Within HSE, magnesium aluminate spinel (remark: the highest polar mode's) is found to have a TO phonon at Γ of 677 cm⁻¹. Within PBE0, Pb2MnO4 (P-421c) (on the r2SCAN+U structure) is found to have a theoretical band gap of 3.18 eV. Na2CdSnS4 (C2, monoclinic) was studied in AM05, where its volume equals 27.0 Å³ per atom. RbAuI3 (C2/m, monoclinic) was studied in r²SCAN, where its formation energy equals -0.78 eV per atom. Within r²SCANh, TiOBr (Pmmn) (remark: in its own antiferromagnetic order) is found to have a magnetic moment of 0.00 μB per atom. Within vdW-DF-cx, CsCl-type thallium bromide (Pm-3m, cubic) is found to have a theoretical band gap of 1.72 eV. Measurements on it find a band gap of 2.68 eV (CsCl type). Cs2CO3 (cesium carbonate) (P21/c, monoclinic) was studied in PET-OMat (a learned potential that was trained on PBE), at its own relaxed structure and not DFT's, where its formation energy equals -1.74 eV per atom. Experimentally, it has a formation enthalpy of -1139.7 kJ/mol (298 K). alpha-dicobalt silicide was studied in DFT-LDA, where its lattice constant a equals 4.763 Å, its lattice constant b equals 3.635 Å and its lattice constant c equals 6.914 Å. Experimentally, it has a = 4.906, b = 3.729, c = 7.09 Å (powder, Guinier X-ray diffraction, on the paper's own axes). Within optB88-vdW, CeRhIn5 (P4/mmm, tetragonal) is found to have a bulk modulus of 69 GPa. When CeRhIn5 (P4/mmm) is measured, the bulk modulus is 78.4 GPa (tetragonal HoCoGa5 type, powder, 295 K, high-pressure x-ray diffraction). Within HSEsol, rock-salt BaTe (Fm-3m) is found to have a volume of 42.2 Å³ per atom. Experiment gives it a volume of 42.62 Å³/atom (diffraction). L21 Cu2NiSn was studied in HSE06+D3, where its formation energy equals -0.07 eV per atom. Experimentally, Cu2NiSn (alloy, Fm-3m) has a formation enthalpy of -56.39 kJ/mol (298 K, tin solution drop calorimetry). calcite-type gallium borate was studied in r²SCANh, where its volume equals 8.5 Å³ per atom. In the lab, GaBO3 (R-3c) shows a volume of 8.53 Å³/atom (100 K, diffraction). CaC2 (calcium carbide) (I4/mmm, tetragonal) was studied in HSE, where its formation energy equals -0.01 eV per atom. Measurements on it find a formation enthalpy of -59.8 kJ/mol, or -0.207 eV/atom (C11, 298 K). beta-ruthenium tetraphosphide was studied in PBE0, where its lattice constant a equals 4.704 Å, its lattice constant b equals 7.139 Å, its lattice constant c equals 7.507 Å, its cell angle α equals 111.17 degrees, its cell angle β equals 90.37 degrees and its cell angle γ equals 100.41 degrees. Experimentally, it has a = 4.713 Å (diffraction, on the paper's own axes). Within r²SCAN+D3, EuRu4Sb12 (Im-3, cubic) is found to have a spin moment of Eu of 6.86 μB. Within GGA-PBEsol, B1 cesium fluoride is found to have an isotropic shear modulus of 10.7 GPa, an isotropic Young's modulus of 28.1 GPa, an isotropic Poisson's ratio of 0.317, an elastic constant C11 of 48.5 GPa, an elastic constant C12 of 14.1 GPa and an elastic constant C13 of 14.1 GPa. Experiment gives CsF (Fm-3m) a shear modulus of 9.61 GPa (NaCl structure, polycrystal, 298 K, Voigt-Reuss-Hill average of single-crystal constants, from single-crystal elastic constants), a Young's modulus of 25.41 GPa (NaCl structure, polycrystal, 298 K, Voigt-Reuss-Hill average of single-crystal constants, from single-crystal elastic constants), a Poisson's ratio of 0.323 (NaCl structure, polycrystal, 298 K, Voigt-Reuss-Hill average of single-crystal constants, from single-crystal elastic constants), a C11 of 50.8 GPa (300 K) and a C12 of 13.8 GPa (NaCl structure, single crystal, 298 K, adiabatic, ultrasonic).